DFT results

[LDA] CdO (Fm-3m): G_VRH = 59.92 GPa, Young's modulus (Voigt–Reuss–Hill average) = 160.5 GPa, elastic modulus C11 = 263.8 GPa, elastic modulus C12 = 117.9 GPa, elastic modulus C44 = 52.53 GPa, VRH Poisson's ratio = 0.339
[r2SCAN] BaAlGe (barium aluminum germanide) (P-6m2): V/N = 28.4 Å^3/atom
[r2SCAN] Ti2GeO6 (C2) (remark: doubtful): hole effective mass (harmonic mean over directions) = 3.770 m_e
[r2SCAN] Fe3Si (triiron silicide) (Fm-3m): magnetization M = 1.52 μB per atom [measured: saturation moment per atom = 1.27 μB (D0_3, 6.5 K, bulk, prepared at 800 C)]
[r2SCAN] CoPtAl2 intermetallic (P2/m): near-Fermi-level density of states (DOS, window half-width ≈ 0.4 eV) = 0.386 states/eV per atom
[rev-vdW-DF2] GeSi3 (P3m1), P = 2 GPa: computed smallest direct gap = 0.760 eV
[r2SCAN] Pb2LuAsO6 (P4/mmm): cell length a = 4.158 Å, unit cell dimension c = 7.814 Å, density ρ = 9.344 g/cm3, mean NN distance = 2.117 Å
[PET-OMAD-S (machine-learned potential)] SrCu2O2 (strontium copper oxide) (I4_1/amd): V/N = 14.2 Å^3/atom
[PBE] AlInGa2O6 (aluminum indium gallium oxide) (P-3m1): G_VRH = 71.43 GPa, Young's modulus (Voigt–Reuss–Hill average) = 189.3 GPa, elastic modulus C11 = 273.2 GPa, elastic modulus C12 = 173.5 GPa, elastic modulus C13 = 112.0 GPa
[PBEsol] pyrite FeS2 (Pa-3): V/N = 12.6 Å^3/atom [measured: volume = 13.25 Å³/atom (diffraction)]
[GFN1-xTB (tight binding)] B2NP (P-6m2) (remark: doubtful: it relaxed to a cell whose proportions differ from the given one's by over 8%; without LO-TO splitting): maximum zone-center phonon frequency (no LO-TO splitting) = 1357 cm⁻¹
[PET-OMAD-S (machine-learned potential)] W2MoS9 (tungsten molybdenum sulfide) (Cmmm): V/N = 27.0 Å^3/atom
[PET-OMat-S (machine-learned potential)] V3Ti3C2N4 (C2/m), under biaxial strain of +1.2% in the (001) plane: V/N = 9.5 Å^3/atom
[rSCAN] Cr3Re intermetallic (P4/mmm): V/N = 12.2 Å^3/atom
[LDA] VInO2Se2 (P-6m2): magnetization M = 0.07 μB per atom
[MACE-MPA-0 (machine-learned potential)] AlBiFe2O6 (R3), +1.5% uniaxial strain along [0001]: V/N = 11.6 Å^3/atom